Calculated properties

formula & symmetry & system & experiment & method & remark & calculated bandgap energy [eV] \\
\hline
Ra$_2$LaTaO$_6$ & I4/m, tetragonal & - & - & GW (G0W0 from r2SCAN) & - & 5.31 \\
LuSbO$_3$ & R3m, rhombohedral & - & - & HSE06 & - & 4.67 \\
AcBiSb2O8 & C2 & - & - & r²SCAN & - & 3.40 \\
Li$_4$PdF$_2$ & I4/mmm, tetragonal & - & - & r²SCAN & - & 0.00 \\
TiOCl$_2$ & Imm2, orthorhombic & - & - & HSE06 & - & 3.39 \\
Pb2BrCl3 & Pmc21 & - & - & DD-r2SCANH with spin-orbit coupling & - & 4.45 \\
NbO$_2$F & Imma, orthorhombic & - & NbO2F (ReO3 type, Pm-3m): optical gap = 3.1 eV (diffuse reflectance) & HSE06 & - & 2.67 \\
AsSCl & P2$_1$/c, monoclinic & - & - & HSE06+D3 & - & 2.92 \\
Ba$_4$GeTe$_2$ & I$\bar{4}$2d, tetragonal & start: r²SCAN & - & GW (G0W0 from r2SCAN) & - & 1.19 \\
LiLa$_6$Sb & Fm$\bar{3}$m, cubic & - & - & PBEsol & - & 0.00 \\
Tl3InCl4 & Im-3m & - & - & HSE06 & - & 1.91 \\
Rb2TlH3S3 & Cm & - & - & an optimally tuned hybrid with spin-orbit coupling & - & 3.54 \\
Na3H2 & Pm-3m & - & - & r²SCAN & - & 0.00 \\
Li$_2$NbSbO$_6$ & P$\bar{1}$, triclinic & - & - & DD-r2SCANH with spin-orbit coupling & - & 6.32 \\
SrAl$_3$Si & P4/mmm, tetragonal & - & - & r²SCAN & - & 0.00 \\
CsBrCl$_4$ & P$\bar{1}$, triclinic & - & - & r²SCAN & - & 2.71 \\
InSeBr & R3m & - & - & HSE06+D3 & - & 2.30 \\
Ag$_2$ZrBr$_6$ & P$\bar{3}$1m, trigonal & - & - & an optimally tuned hybrid with spin-orbit coupling & - & 3.75 \\
orthorhombic Bi$_2$Se$_3$ & Pnma, orthorhombic & - & Bi2Se3 (quintuple-layer structure, R-3m): band gap = 0.3 eV (ARPES) & HSE06 & - & 1.53 \\
MgMnI$_6$ & R3, rhombohedral & - & - & HSE06 & - & 0.41 \\
Cs$_2$PtAt$_6$ & I4/mmm, tetragonal & - & - & HSE06 & - & 0.21 \\
KNdPdO$_3$ & C2/m, monoclinic & - & - & r²SCAN & 4f levels left out & 0.87 \\
KAlH$_2$F$_2$ & P4/mbm, tetragonal & - & - & HSE06 & - & 5.76 \\
CsSeO$_2$F & P2$_1$/m, monoclinic & - & - & HSE06 & - & 4.91 \\